First-principles data

Task: estimate the GGA-PBE result for YPS4 in I-4.
Answer: volume 24.6 Å³/atom
Experimentally, YPS4 (I41/acd) has a volume of 22.47 Å³/atom (diffraction).

Q: What does GFN1-xTB (tight binding) give for In4GaAl2P7 in R3m, rhombohedral?
A: The bulk modulus is 69 GPa.

Q: What does GFN1-xTB (tight binding) give for tungsten disulfide in P63/mmc, hexagonal ((0001) biaxial strain, ε = -0.5%)?
A: The volume is 16.9 Å³/atom.
In the lab, unstrained WS2 (P63/mmc) shows a volume of 17.68 Å³/atom (diffraction).

Q: What does GFN1-xTB (tight binding) give for Ga2InP3 in P3m1, trigonal?
A: The volume is 23.5 Å³/atom.

Task: estimate the vdW-DF result for β-manganese pyrovanadate in C2/m, monoclinic (-1.2% [010] uniaxial strain).
Answer: largest spin moment on one atom 4.383 μB, energy relative to the unstrained cell 0.437 meV/atom and uniaxial stress, positive in tension -0.888 GPa
Experiment gives unstrained Mn2V2O7 (alpha, triclinic, P-1) an ordered moment of 5.19 μB (single crystal, for Mn, 4 K, single-crystal neutron diffraction refinement).

Q: What does rSCAN give for calcium sulfate in Pmn21, orthorhombic?
A: The calculated band gap is 6.27 eV.

Q: What does rev-vdW-DF2 give for Ge2In2O5 in P-3m1, trigonal?
A: The mean electron effective mass is 0.18 m_e.

Task: estimate the PET-OMAD-S (machine-learned potential) result for Ti2HfMoC4 in C2/m, monoclinic (+2.4% [010] uniaxial strain).
Answer: energy relative to the unstrained cell 6.675 meV/atom and uniaxial stress, positive in tension 8.681 GPa